[LDA] half-Heusler ZrCoSb: formation energy = -0.82 eV/atom
[PBEsol] N2 V1 W1 (C2/c): mean distance from the V site to its 6 nearest neighbours = 2.107 Å
[LDA] Al3B5C (Amm2): theoretical band gap = 0.00 eV
[HSE06@PBE] S2 Se1 Sn4 Te1 (Pm): theoretical band gap = 0.61 eV
[PBEsol] Hf1 O6 Pb2 Sn1 (R3m), uniaxial [11-20] strain of -4.5%, laterally clamped: mean electron effective mass = 0.33 m_e
[LDA] niobium nitride (P63mc): volume = 12.6 Å³/atom; vs observed: NbN (Fm-3m): volume = 10.50 Å³/atom (diffraction)
[PBE+U] Li4 O12 Ti3 V2 (P-3): net magnetic moment = 0.10 μB/atom
[HSE06@PBE] Al1 Ga3 O6 (R3), ε_biax = -1% in the (0001) plane: theoretical smallest direct gap = 4.994 eV; vs observed: Al0.5Ga1.5O3 (alloy, monoclinic beta, C2/m): band gap = 5.15 eV (film, XPS energy loss onset)